Calculations on HfTa5C6 [P-3m1] (+2.4% uniaxial strain along [0001]) with PET-OMat-S (machine-learned potential) yield a volume of 11.5 Å³ per atom.
Calculations on Pb₂HfZrO₆ [P4/mmm] (at a pressure of 4 GPa) with MACE-MPA-0+D3(BJ) (machine-learned potential) yield a volume of 14.1 Å³ per atom.
Calculations on TaMo₂WAs₆ [Cm] (+3% strain applied along the [010] axis) with PBEsol yield a volume of 17.5 Å³ per atom.
With PBE, we obtain for YSc2GaN4 [I4/mmm] a volume of 12.1 Å³ per atom.
With PBEsol, we obtain for AgCuAl [P3m1] a volume of 14.5 Å³ per atom.
Calculations on ordered Pt₂Ge₀.₂₅Si₀.₇₅ [P2/m] with PBE yield a volume of 16.1 Å³ per atom.
Calculations on Zr₂PtZn [P4mm] with revPBE yield a volume of 19.1 Å³ per atom.
Calculations on WAg [Cmme] with PBEsol yield a volume of 16.3 Å³ per atom.
Calculations on TiNbC₂ [P4/mmm] (at a pressure of 1.5 GPa) with MACE-MPA-0 (machine-learned potential) yield a volume of 10.7 Å³ per atom.
Calculations on Cd₂Hg₃Se₂Te₃ [Cm] with Stillinger-Weber (force field) yield a volume of 31.3 Å³ per atom.
As measured, PtSi (Pnma) has a volume of 14.95 Å³/atom (diffraction). With PET-MAD-S 1.6 (machine-learned potential), we obtain for platinum silicide [P6₃mc] (remark: doubtful: it relaxed to a cell whose proportions differ from the given one's by over 8%) a volume of 19.6 Å³ per atom.
Calculations on Pb₂HfRuO₆ [P4mm] with MACE-MPA-0 (machine-learned potential) yield a volume of 13.8 Å³ per atom.
Calculations on ordered Cd₀.₇₅Hg₀.₂₅Se [R3̄m] with PBEsol yield a volume of 22.4 Å³ per atom.
With LAK, we obtain for Y₂ScInN₄ [I4̄m2] a volume of 13.8 Å³ per atom.
In experiments on unstrained GaN (P63mc), the volume is 11.52 Å³/atom (diffraction). With PET-MAD-S 1.6 (machine-learned potential), we obtain for wurtzite gallium nitride (+1% strain applied along the [11̄00] axis) a volume of 11.4 Å³ per atom.
With PBE+D3, we obtain for ordered Sn₀.₅Ge₀.₂₅Si₀.₂₅ [P4̄m2] (biaxial ε_∥ = -0.5%, (001) plane) a volume of 28.3 Å³ per atom.
In experiments on unstrained V5B2Si (I4/mcm), the volume is 11.38 Å³/atom (diffraction). With PBE, we obtain for V5B2Si [I4/mcm] (+1% uniaxial strain along [110]) a volume of 11.3 Å³ per atom.
As measured, unstrained KF (Fm-3m) has a volume of 19.11 Å³/atom (diffraction). Calculations on rock-salt potassium fluoride (+2% strain applied along the [001] axis) with revPBE+D3(BJ) yield a volume of 19.6 Å³ per atom.
In experiments on unstrained Ir (Fm-3m), the volume is 14.15 Å³/atom (diffraction). With MEAM (force field), we obtain for hcp iridium (biaxial ε_∥ = +1.5%, (112̄0) plane) a volume of 14.5 Å³ per atom.
Calculations on RuCo₂Ni₂Si₁₀ [R3m] (-3% strain applied along the [11̄00] axis) with PET-OMat-S (machine-learned potential) yield a volume of 13.3 Å³ per atom.
In the lab, AuCu3 (Pm-3m) shows a volume of 13.08 Å³/atom (diffraction). Calculations on auricupride (AuCu₃) with PBEsol yield a volume of 13.0 Å³ per atom.
Calculations on ordered MoS₁.₅Se₀.₅ [P3m1] (biaxial ε_∥ = -1.5%, (0001) plane) with GFN1-xTB (tight binding) (remark: doubtful: it relaxed to a cell whose proportions differ from the given one's by over 8%) yield a volume of 18.0 Å³ per atom.
In experiments on NbN (Fm-3m) at ambient pressure, the volume is 10.50 Å³/atom (diffraction). Calculations on cubic niobium nitride (at a pressure of 4.5 GPa) with PBEsol yield a volume of 10.3 Å³ per atom.
Calculations on Mn2NiAg [P4/mmm] with LDA yield a volume of 13.0 Å³ per atom.